Simulation summary

crystal  symmetry  case  measured  theory  remark  highest-frequency Γ mode without LO–TO splitting [cm^-1]
indium(II) sulfide  -  atomically thin sheet  -  PET-OMat-S (machine-learned potential)  without LO-TO splitting  274
Y2Mg3As4  P-43m, No. 215  -  -  MACE-MPA-0 (machine-learned potential)  without LO-TO splitting  268
rock-salt sodium hydride  -  -  highest zone-centre phonon 500.3 cm⁻¹ (powder, zone-centre TO phonon)  PET-OMat-S (machine-learned potential)  without LO-TO splitting  469
NbSiC2  P63mc, No. 186  -  -  r2SCAN  without LO-TO splitting  712
MnLiCs2F6  Fm-3m, No. 225  -  -  PET-OMat-S (machine-learned potential)  without LO-TO splitting  431
Ge3SiO8  C2, No. 5  -1.6% biaxial strain in the (010) plane  -  PBE  without LO-TO splitting  1024
Li2Na2OTe  R-3m, No. 166  -  -  PBE  doubtful; without LO-TO splitting  444
β-MgCl2  P-3m1  +1% biaxial strain in the (0001) plane  -  PET-OMat-S+D3(BJ) (machine-learned potential)  without LO-TO splitting  338
TiZrS2Se2  P3m1  -  -  PET-OMat-S+D3(BJ) (machine-learned potential)  without LO-TO splitting  338
niobium(IV) selenide  -  atomically thin sheet, +2.4% biaxial strain in its plane  -  r2SCAN  without LO-TO splitting  275
titanium(IV) oxide-B  -  at 2 GPa  TiO2 (C2/m): highest zone-centre phonon 857 cm⁻¹ (nanostructure, Raman spectroscopy)  PBE  without LO-TO splitting  827
diantimony tritelluride  -  atomically thin sheet, -0.5% biaxial strain in its plane  -  PET-OMAD-S+D3(BJ) (machine-learned potential)  without LO-TO splitting  186
PtCoMn2  P4/mmm, No. 123  -  -  SevenNet-l3i5 (machine-learned potential)  without LO-TO splitting  267
Fe4TeSO12  Cmmm, No. 65  -  -  PET-OMat-S (machine-learned potential)  without LO-TO splitting  752
titanium disulphide  P-3m1, No. 164  +1.5% biaxial strain in the (0001) plane  -  PBE+D3(BJ)  without LO-TO splitting  368
InZnGaO4  R3m, No. 160  on the lattice of GaCdInO4  -  r2SCAN  without LO-TO splitting  553
Ga2InScS6  P-3m1, No. 164  -  -  PBEsol  without LO-TO splitting  355
hcp yttrium  P63/mmc, No. 194  -1.5% uniaxial strain along [11-20]  -  PET-OMat-S (machine-learned potential)  without LO-TO splitting  138
GaInAsBi  P3m1  on the lattice of GaInAsSb  -  LDA  without LO-TO splitting  256
CuNaF2  P4/mmm, No. 123  -  -  SevenNet-l3i5 (machine-learned potential)  without LO-TO splitting  283
PbSiP2  R3m, No. 160  at 1 GPa  -  PBE+D3(BJ)  without LO-TO splitting  543
Cu4SrCTe  R3m, No. 160  -  -  PET-MAD-S 1.6 (machine-learned potential)  without LO-TO splitting  552
MnMgSSe  Pmm2, No. 25  -  -  PW91+U  not the ground state; without LO-TO splitting  310
anti-CdCl2-type dicesium oxide  -  -2.25% biaxial strain in the (0001) plane, other dimensions held  -  PET-MAD-S 1.6 (machine-learned potential)  doubtful: it relaxed to a cell whose proportions differ from the given one's by over 8%; without LO-TO splitting  276
NiPt2Os  P4/mmm, No. 123  -  -  PBEsol  without LO-TO splitting  216
Sn2Ag3Au3  Pmm2, No. 25  -  -  MACE-MPA-0 (machine-learned potential)  without LO-TO splitting  128
AlTiHf3Si3  Pm, No. 6  -  -  PET-OMAD-S (machine-learned potential)  without LO-TO splitting  433
SnSiO4  F-43m, No. 216  -  -  PBEsol  without LO-TO splitting  1080
AlGaS3  Pmn21, No. 31  -  -  MACE-MPA-0+D3(BJ) (machine-learned potential)  without LO-TO splitting  545
Cd2Hg2SeTe3  Cm  -  -  PBE  without LO-TO splitting  152
Ru3O4  Fd-3m, No. 227  -  -  CHGNet 0.3.0 (machine-learned potential)  without LO-TO splitting  638
NbHf3O8  P2/m, No. 10  -  -  PET-OMat-S (machine-learned potential)  without LO-TO splitting  765